Computed values

formula, symmetry, system, theory, remark, computed band gap [eV], measured
Sc4SbAsS2, R-3m, superlattice period 1 + 1, HSE12s, -, 0.00, -
NbCoSi, F-43m, -, GW (G₀W₀@HSE06), -, 0.85, -
marcasite-type ruthenium dinitride, -, -, HSE06 hybrid DFT, -, 0.00, -
PtMn2Ni2, P4/m, superlattice period 1 + 1, DFT (PBEsol), -, 0.00, -
Ta2Mo2CoIrRh2, Pmmm, 1 + 1 superlattice, DFT-LDA, -, 0.00, -
TaNbMo8, P4/m, superlattice period 1 + 1, DFT (PBEsol), -, 0.00, -
LaScAl2O6, P4/mmm, superlattice period 1 + 1, MS2, -, 2.34, -
CsRbAgCuTe2, P3m1, 1 + 1 superlattice, TPSSh, -, 1.15, -
Cd2ZnHgS4, Pm, superlattice period 1 + 1, DFT (PBEsol), -, 0.60, -
rocksalt lanthanum nitride, Fm-3m, -, PBEsol+SOC, -, 0.00, -
GdAlGa, P6/mmm, 1 + 1 superlattice, WC, -, 0.00, -
YNi, P6_3/mmc, -, rev-vdW-DF2, -, 0.00, -
TiIrRh, P2/m, superlattice period 1 + 1, MS1, -, 0.00, -
VFePt2, P4/mmm, -, DFT (PBEsol), doubtful, 0.00, -
Pt2Mg3Ag3, R-3m, 1 + 1 superlattice, HSE06 hybrid DFT, -, 0.00, -
GeSeS, Pmmn, superlattice period 4 + 4, GW (G₀W₀@HSE06), -, 1.59, -
BaLiAgGa, P2/m, superlattice period 1 + 1, mBEEF, -, 0.00, -
scheelite-type calcium molybdate, -, -, HSE06 hybrid DFT, -, 4.86, "band gap = 3.87 eV (powder, optical band gap)"
NaLaNiCuAs2, P3m1, superlattice period 1 + 1, HSE06 hybrid DFT, -, 0.00, -
4H-zinc selenide, -, -, GLLB-SC, -, 2.31, ZnSe (F-43m): band gap = 2.7 eV (bulk)
Zr2V3W, R-3m, -, r2SCAN meta-GGA, -, 0.00, -
CuBSeS, P-4, 2 + 2 superlattice, B3LYP, -, 3.12, -
LaAg2AlPb, I4mm, superlattice period 1 + 1, r2SCAN meta-GGA, -, 0.00, -
Zr3Ti3Sn2, P-6m2, superlattice period 1 + 1, SCAN, -, 0.00, -